Compound & Symmetry & Case & Method & Remark & Result & measured \\
\hline
Sr2ZrTiO6 & Pmm2 & - & GGA-PBEsol & - & enthalpy of formation -3.29 eV/atom & - \\
Ni3Ga & Pm-3m & - & AM05 & doubtful: it includes the strain energy of another functional's geometry & enthalpy of formation -0.33 eV/atom & - \\
GeBrI & P3m1 & - & optB88-vdW & - & bulk modulus K 19 GPa & - \\
CaZnO2 & P-4m2 & - & rigid-ion Morse (force field) & doubtful: it relaxed to a cell whose proportions differ from the given one's by over 8% & arithmetic mean of the Voigt and Reuss shear moduli 12.61 GPa; Hill Young's modulus EH 36.38 GPa; elastic tensor component C11 147.1 GPa; elastic tensor component C12 61.11 GPa; elastic tensor component C13 103.0 GPa; elastic tensor component C33 130.6 GPa & - \\
SrCa6Cd & P4/mmm & +1.6% biaxial strain in the (001) plane & GGA-PBEsol & - & strain along the (001) plane normal -2.381 % & - \\
CdMnSe2 & R-3m & +1.5% [0001] uniaxial strain & MACE-MPA-0 (machine-learned potential) & - & atomic volume 22.3 Å³ per atom & - \\
Cu2TlTe2 & I4/mmm & - & GGA-PBEsol & - & atomic volume 23.5 Å³ per atom & - \\
rock-salt rubidium chloride & - & - & HSE06@PBE & - & computed band gap Eg 6.12 eV & band gap = 8.3 eV \\
aluminium trichloride (AlCl3) & C2/m & under biaxial strain of +1.5% in the (001) plane, other dimensions fixed & PBE+D3(BJ) & - & ΔE vs. the undeformed cell 2.891 meV atom⁻¹; average in-plane stress (tensile positive) 1.343 GPa & - \\
aluminum orthotantalate (AlTaO4) & P-1 & P-1-ordered, unlike-pair fraction 53% & r²SCAN & doubtful: it includes the strain energy of another functional's geometry & enthalpy of formation -3.18 eV/atom & - \\
zinc germanium dinitride (ZnGeN2) & P3m1 & at the lattice parameters of ZnSiN2 & LDA & without LO-TO splitting & ω_max(Γ) 865 cm⁻¹ & unstrained ZnGeN2 (Pna21): highest zone-centre phonon = 785.9 cm⁻¹ (single crystal, polarized micro-Raman) \\
Y3NiAlS7 & P63 & FM ordering & HSE & - & maximum spin magnetic moment on a single atom 1.478 μB & - \\
V2OTeI2 & P4mm & - & rev-vdW-DF2 & - & atomic volume 22.5 Å³ per atom & - \\
CuCo2Te4 & Fd-3m & - & MACE-MPA-0 (machine-learned potential) & - & lowest zone-center optical phonon frequency (negative if imaginary) 73.91 cm⁻¹ & - \\
nickel disilicide (NiSi2) & I4/mcm & under biaxial strain of +2.4% in the (001) plane, other dimensions fixed & LDA & - & density of states N(E) averaged over approximately EF ± 0.2 eV 0.357 states/eV per atom; ΔE vs. the undeformed cell 18.35 meV atom⁻¹; average in-plane stress (tensile positive) 9.591 GPa & - \\
WMo3 & P2/m & +1.2% [001] uniaxial strain & EAM (force field) & - & atomic volume 15.8 Å³ per atom & - \\